Simulation summary

Q: What does r²SCAN0 give for orthorhombic perovskite ZnGeO3?
A: The theoretical widest DOS gap near the Fermi level EF is 5.541 eV and the theoretical gap between the highest occupied and lowest unoccupied levels is 5.541 eV.

Q: What does HSE06 hybrid DFT give for a neutral Mg vacancy in MgMnO2 (C2/m) (32-atom cell) (remark: doubtful)?
A: The theoretical widest DOS gap near the Fermi level EF is 1.648 eV.

Task: estimate the DFT-LDA result for N-site P (site 1 of 4) in ScAlN2 (C2/m, #12) (on 1 of 16 sublattice sites).
Answer: theoretical widest DOS gap near the Fermi level EF 0.518 eV and theoretical gap between the highest occupied and lowest unoccupied levels 0.518 eV

Q: What does vdW-DF-C09 give for Ni substituting for Zn in ZnWO4 (P2/c) (1 in 4)?
A: The theoretical widest DOS gap near the Fermi level EF is 1.146 eV and the theoretical gap between the highest occupied and lowest unoccupied levels is 1.146 eV.

Q: What does DFT (PBEsol) give for a neutral Ag vacancy in K2NaAg3C6N6 (P-31m) (36-atom cell)?
A: The theoretical widest DOS gap near the Fermi level EF is 2.035 eV and the theoretical gap between the highest occupied and lowest unoccupied levels is 0.219 eV.

Q: What does HISS give for a neutral Cu interstitial defect in BaMo2F8 (Immm, #71) (33-atom simulation cell) (remark: not the ground state)?
A: The theoretical widest DOS gap near the Fermi level EF is 3.757 eV, the theoretical gap between the highest occupied and lowest unoccupied levels is 3.757 eV, the total magnetization of the cell is 19 μ_B and the largest local magnetic moment (spin contribution) is 2.396 μ_B.

Q: What does HSE06 hybrid DFT give for neutral antisite Au on the Na sublattice in NaAu3ZrTe4 (P-43m, #215) (36-atom simulation cell)?
A: The theoretical widest DOS gap near the Fermi level EF is 1.271 eV and the theoretical gap between the highest occupied and lowest unoccupied levels is 1.271 eV.

In the lab, undoped CuInSe2 (chalcopyrite, I-42d) shows a band gap of 1.02 eV (approximate).
Q: What does AM05+U give for Cu-site Be in chalcopyrite CuInSe2 (Be doping level: 10%)?
A: The theoretical widest DOS gap near the Fermi level EF is 0.273 eV and the theoretical gap between the highest occupied and lowest unoccupied levels is 0.000 eV.

Task: estimate the r2SCAN meta-GGA result for a neutral O vacancy in KGeO6I (P312) (27-atom cell).
Answer: theoretical widest DOS gap near the Fermi level EF 2.748 eV and theoretical gap between the highest occupied and lowest unoccupied levels 2.748 eV

Experiment gives undoped HZn2BO4 (P21) a band gap of 5.33 eV (powder, 295 K, diffuse reflectance).
Task: estimate the HSE06 hybrid DFT result for B-site Si in HZn2BO4 (P21, #4) (Si doping level: 12.5%).
Answer: theoretical widest DOS gap near the Fermi level EF 2.331 eV, theoretical gap between the highest occupied and lowest unoccupied levels 2.087 eV, total magnetization of the cell 1 μ_B and largest local magnetic moment (spin contribution) 0.111 μ_B

Q: What does r²SCAN+D3(BJ)+SOC give for Se-site As in Cu3NbS3Se (R3m, #160) (on 1 of 4 sublattice sites)?
A: The theoretical widest DOS gap near the Fermi level EF is 1.504 eV and the theoretical gap between the highest occupied and lowest unoccupied levels is 0.000 eV.

Q: What does r²SCAN+rVV10 give for F substituting for O (next to 2 Ni and 1 Te) in NiTeO4 (P21/c) (1 in 24)?
A: The theoretical widest DOS gap near the Fermi level EF is 0.542 eV and the theoretical gap between the highest occupied and lowest unoccupied levels is 0.000 eV.

Measurements on GeS2 (amorphous) find an optical gap of 3.07 eV (298 K, Tauc gap).
Q: What does r²SCAN+rVV10 give for GeS2 (P42/nmc, #137)?
A: The theoretical widest DOS gap near the Fermi level EF is 1.565 eV and the theoretical gap between the highest occupied and lowest unoccupied levels is 1.565 eV.

Task: estimate the r²SCAN+D3(BJ)-ATM result for the neutral Rb self-interstitial in RbTaSBr4 (C2, #5) (28-atom simulation cell).
Answer: theoretical widest DOS gap near the Fermi level EF 2.107 eV and theoretical gap between the highest occupied and lowest unoccupied levels 0.000 eV

Task: estimate the DD-RSH-CAM result for Al2B5N7 (R3m, #160).
Answer: theoretical widest DOS gap near the Fermi level EF 5.206 eV and theoretical gap between the highest occupied and lowest unoccupied levels 5.206 eV

Q: What does HSE06+D3(BJ) give for Sc2BiSbTe6 (P1, #1)?
A: The theoretical widest DOS gap near the Fermi level EF is 1.207 eV and the theoretical gap between the highest occupied and lowest unoccupied levels is 1.207 eV.